DFT results

We ran r2SCAN meta-GGA on hexagonal boron nitride (-2.25% (0001) biaxial strain) (remark: doubtful) and found that its hole mass (harmonic mean over directions) is 0.947 m_e.
We ran DFT (PBEsol) on hafnium germanate (No. 125) (remark: doubtful) and found that its hole mass (harmonic mean over directions) is 2.048 m_e.
We ran r2SCAN meta-GGA on TiSiC2 (No. 186) (remark: doubtful) and found that its hole mass (harmonic mean over directions) is 1.561 m_e.
We ran r2SCAN meta-GGA on monoclinic hafnia and found that its hole mass (harmonic mean over directions) is 2.509 m_e.
We ran DFT (PBE) on moissanite-6H (silicon carbide) (+1.5% (0001) biaxial strain) and found that its hole mass (harmonic mean over directions) is 0.519 m_e, its energy relative to the unstrained cell is 8.162 meV/atom and its mean in-plane stress, positive in tension is 8.144 GPa. In experiments on unstrained SiC (6H, P63mc), the hole mass is 1 m_e.
When Ga2AlPAs2 (No. 44) (-0.5% (001) biaxial strain) is calculated with RPBE, the hole mass (harmonic mean over directions) is 0.161 m_e, the energy relative to the unstrained cell is 0.415 meV/atom and the mean in-plane stress, positive in tension is -0.558 GPa.
When B2NP (No. 160) is calculated with DFT (PBE), the hole mass (harmonic mean over directions) is 0.308 m_e, the shear modulus (Hill average) is 186.8 GPa, the Young's modulus (Hill average) is 433.4 GPa, the elastic constant C11 is 431.6 GPa and the elastic constant C12 is 95.88 GPa.
We ran DFT (PBE) on Ba2TiSnO6 (No. 25) (+1.2% (100) biaxial strain) (remark: doubtful) and found that its hole mass (harmonic mean over directions) is 1.152 m_e.
We ran PBE+D3(BJ) on MgSn3Cd2O6 (No. 99) (pressure: 3 GPa) (remark: doubtful: the gap is so narrow that the bands may be inverted) and found that its hole mass (harmonic mean over directions) is 0.732 m_e.
We ran r2SCAN meta-GGA on YAgSTe (No. 25) (+1% (001) biaxial strain) and found that its hole mass (harmonic mean over directions) is 0.656 m_e, its energy relative to the unstrained cell is 1.477 meV/atom and its mean in-plane stress, positive in tension is 0.938 GPa.
When CdZnS2 (No. 186) (-1% (10-10) biaxial strain) is calculated with DFT-LDA, the hole mass (harmonic mean over directions) is 0.397 m_e, the energy relative to the unstrained cell is 1.466 meV/atom and the mean in-plane stress, positive in tension is -1.099 GPa.
We ran DFT (PBE) on MgZn7O8 (No. 160) and found that its hole mass (harmonic mean over directions) is 0.520 m_e.
We ran r2SCAN meta-GGA on Cu3NbSe2S2 (No. 35) and found that its hole mass (harmonic mean over directions) is 0.678 m_e.
We ran DFT-LDA on MgPb3Cd2O6 (No. 99) (pressure: 3 GPa) and found that its hole mass (harmonic mean over directions) is 1.062 m_e.
When BaSr2Cl6 (No. 174) (-1.5% (0001) biaxial strain) is calculated with DFT (PBEsol) (remark: doubtful), the hole mass (harmonic mean over directions) is 1.210 m_e.
When zirconium titanate (No. 115) (pressure: 10 GPa) is calculated with DFT (PBE) (remark: doubtful), the hole mass (harmonic mean over directions) is 1.129 m_e.
We ran r2SCAN meta-GGA on Ga5Al3Te8 (No. 156) and found that its hole mass (harmonic mean over directions) is 0.266 m_e.
When HfZr2SiO8 (No. 82) is calculated with WC, the hole mass (harmonic mean over directions) is 2.173 m_e.
We ran vdW-DF on Sr2LaRuO6 (R-3) (+3% biaxial strain in the (11-20) plane) (remark: doubtful) and found that its hole mass (harmonic mean over directions) is 3.069 m_e.
We ran GLLB-SC on a sheet of In2NCl and found that its hole mass (harmonic mean over directions) is 0.249 m_e.
We ran DFT (PBEsol) on wurtzite InP (P63mc) and found that its hole mass (harmonic mean over directions) is 0.106 m_e. Experimentally, InP (P63mc) has a hole mass of 0.25 m_e (nanostructure, in the basal plane, magneto-photoluminescence up to 29 T).
When Mn2YNbO6 (No. 9) is calculated with DFT (PBE) (remark: doubtful), the hole mass (harmonic mean over directions) is 4.135 m_e.
When Na6O2BrI (No. 123) is calculated with DFT (PBE), the hole mass (harmonic mean over directions) is 1.378 m_e.
When Sc2Ge2Se5 (No. 164) is calculated with DFT-LDA, the hole mass (harmonic mean over directions) is 0.856 m_e.